DFT results

r²SCAN run on sodium metaborate (P2_1/c) finished: volume = 13 Å³ per atom; vs measured: NaBO2 (R-3c): volume 11.08 Å³/atom (diffraction)
PBE+U run on Li2SnMn3O8 (Cc) finished: volume = 11 Å³ per atom